Simulation summary

1. Rh5Y4Mg (space group P4/mmm, #123): r2SCAN near-Fermi-level density of states (DOS, window half-width ≈ 0.4 eV) 0.405 states/eV per atom
2. InLa4Te3 (space group I4/mmm, #139), Ga_In, 1-in-4 replacement: rev-vdW-DF2 (remark: doubtful: it includes the strain energy of another functional's geometry) ΔE_sub -0.3 eV
3. Cd3Mg2Se2Te3 (space group Imm2, #44), neutral V_Cd (site 1 of 3), 30-atom host supercell, chemical potentials taken from the elemental phases: PBEsol (remark: doubtful) formation energy E_f 3.0 eV
4. zircon-type VNdO4: PBEsol near-Fermi-level density of states (DOS, window half-width ≈ 0.4 eV) 0.993 states/eV per atom, near-EF spin polarization 99.98 %, max. atomic spin moment ms 2.867 μ_B
5. In6Cu4IrCo (space group C2/m, #12): r2SCAN+rVV10 (remark: doubtful: the cell and its end members may not have kept one structure) mixing energy relative to CoCu2In3 and IrCu2In3 in the P-3m1 structure 0.448 meV atom⁻¹
6. ZnInYS3 (space group Cmcm, #63): HISS calculated largest energy gap near the Fermi level 2.870 eV, calculated E_gap (HOMO-LUMO) 2.870 eV
7. Ga5P3As2 (space group Imm2): LDA+SOC (remark: doubtful: the result may owe much to the strain of another method's geometry) calculated energy band gap 0.9 eV [experimental value: GaAs0.4P0.6 (alloy, F-43m): band gap 2.1 eV (300 K)]
8. LaFI2, Y_La in a sheet, 1-in-9 replacement: HSE06 ΔE_sub 0.7 eV